Calculated properties

K3Mo5O15 in P4/mbm was studied in r²SCAN+U, where its cell volume per atom equals 12.8 A^3/atom. Within DFT-r2SCAN, IrCoMnSi in F-43m, No. 216 is found to have a ρ of 11.23 g/cm3, an atomisation energy per atom of 5.50 eV atom⁻¹ and a DOS(EF) of 0.219 per eV per atom. Cr3O8 in Pnnm, No. 58 was studied in DFT-r2SCAN, where its cell volume per atom equals 13.9 A^3/atom. Within DFT-r2SCAN, Al2FeLu in Cmcm, No. 63 is found to have a max. atomic moment of 2.29 μ_B, a μ_0M_s of 0.35 T and an unsigned degree of spin polarisation at EF of 41 %. ordered Sr0.5Ca0.5S in R-3m, No. 166 was studied in DFT-PBE, where its magnetization M equals 0.00 μB per atom. BeNi6MnTe in Amm2, No. 38 was studied in r²SCAN+rVV10 (remark: the magnetic order is undecided), where its max. atomic moment equals 3.56 μ_B, its μ_0M_s equals 0.62 T, its unsigned degree of spin polarisation at EF equals 18 % and its energy advantage of parallel spin alignment over the best alternative arrangement equals 1 meV per magnetic atom. HoLuSc2O6 in Amm2 was studied in optB86b-vdW, where its cell volume per atom equals 11.6 A^3/atom. Mn2OF5 in P1, No. 1 was studied in r²SCAN+U, where its cell volume per atom equals 11.5 A^3/atom. Within r²SCAN fit to orders, AuPtF6 in C2/c, No. 15 (transition: Néel) is found to have a Curie–Weiss temperature ΘCW from exchange parameters fitted to magnetic orderings of -72 K. AlSrGeH in P3m1, No. 156 was studied in DFT-HSE06, where its calculated Eg (direct) equals 1.78 eV. Within a learned potential, on a structure that the potential relaxed and DFT didn't, BiCaO2Cl in I4mm, No. 107 is found to have a mean atomic volume of the structure optimised with a machine-learned potential and not with DFT of 18.07 A^3/atom, a ΔEf with both energy and relaxation from an ML potential instead of DFT of -2.175 eV atom⁻¹ and a ΔE_MLIP vs. competing phases (MLIP-relaxed, not DFT-relaxed) of 33 meV per atom. Within DFT-PBE, Tl10SeI8 in P1, No. 1 is found to have a formation energy from the elements of -0.60 eV atom⁻¹. InLiCs2F6 in Fm-3m, No. 225 was studied in DFT-HSE06, where its calculated Eg (direct) equals 7.73 eV. In the lab, InCsCl3 (charge-ordered distorted double perovskite, I4/m) shows an optical gap of 2.9 eV (300 K, optical absorbance in diamond anvil cell). Within G0W0@r²SCAN, InCsCl3 in Fm-3m, No. 225 (start: r²SCAN) is found to have a minimum direct G0W0 band gap (r2SCAN starting point) of 3.75 eV and an energy of the minimum direct gap above Eg in r²SCAN-based G₀W₀ of 0.68 eV. AuBa2As in Fm-3m, No. 225 was studied in r²SCAN+rVV10, where its magnetization M equals 0.00 μB per atom. Within DFT-PBEsol, LaNi2Ge2 in I4/mmm is found to have a formation energy from the elements of -0.73 eV atom⁻¹.